DFT results

Task: estimate the DFT-LDA result for rhombohedral LaAlO3 [R-3c] (+2% biaxial strain in the (11-20) plane).
Answer: static dielectric constant 28
When unstrained LaAlO3 (perovskite, R-3c) is measured, the static permittivity is 23.

Task: estimate the GGA-PBEsol result for Cu$_{2}$GaInO$_{4}$ [P$\bar{3}$m1].
Answer: elastic constant C33 413.9 GPa, elastic constant C44 22.59 GPa, Poisson's ratio (Hill average) 0.364, longitudinal speed of sound in a polycrystal 5.669 km/s, transverse speed of sound in a polycrystal 2.621 km/s and elastic Debye temperature 380.8 K

Task: estimate the GGA-PBE result for fcc calcium (under uniaxial strain of -2% in the [001] direction).
Answer: volume 42 Å³ per atom
Experiment gives unstrained Ca (Fm-3m) a volume of 43.63 Å³/atom (299 K, diffraction).

Q: What does MACE-MPA-0 (machine-learned potential) give for As$_{6}$GaIn$_{5}$ [P$\bar{4}$m2] (under 1 GPa pressure)?
A: The volume is 28 Å³ per atom.

Q: What does HSE06+D3(BJ) give for an atomically thin sheet of Bi$_{3}$SbTe$_{6}$?
A: The calculated smallest direct gap is 1.561 eV.

Q: What does r2SCAN meta-GGA give for AlGaNP [Pmc2$_{1}$]?
A: The calculated smallest direct gap is 1.236 eV.

Task: estimate the PBE+D3(BJ)+SOC result for a sheet of InSe (+0.75% biaxial strain in its plane).
Answer: hole mass (harmonic mean over directions) 3.388 m_e

Q: What does PBE+U give for F$_{6}$MgNiRb [Imma]?
A: The formation energy is -2.9 eV per atom.

Task: estimate the PET-OMat-S (machine-learned potential) result for Ge$_{3}$Si$_{3}$Ta$_{10}$ [Fmm2] (remark: without LO-TO splitting).
Answer: highest zone-center phonon 413 cm⁻¹

Q: What does PET-OMat-S (machine-learned potential) give for GeRu$_{2}$Si [P2$_{1}$] (+1.5% (001) biaxial strain, out-of-plane dimension fixed)?
A: The energy relative to the unstrained cell is 7.331 meV/atom and the mean in-plane stress, positive in tension is 5.421 GPa.

Task: estimate the GGA-PBEsol result for AgLi$_{2}$Pb [F$\bar{4}$3m].
Answer: density 7.484 g/cm³, mean distance to the nearest neighbour 2.873 Å, lattice constant a 6.634 Å and mean distance from the Pb site to its 8 nearest neighbours 2.873 Å
When AgLi2Pb (F-43m) is measured, a = 6.678 Å (Li2EX series).

Task: estimate the GGA-PBEsol result for C$_{3}$HfMoTa [P3m1].
Answer: volume 11 Å³ per atom